First-principles data

In experiments on Cl4Th (I41/amd), the volume is 26.98 Å³/atom (diffraction) and the formation enthalpy is -285 kcal/mol (298 K). Within DFT-LDA, beta-Cl4Th (compare: structure) is found to have a V_0 (LDA) of 25.49 Å3/atom and an E_form calculated within the LDA of -2.415 eV atom⁻¹.

tetragonal O5Ti4 [I4/m] (compare: mixture) was studied in DFT-LDA, where its V_0 (LDA) equals 9.54 Å3/atom and its E_form calculated within the LDA equals -3.143 eV atom⁻¹.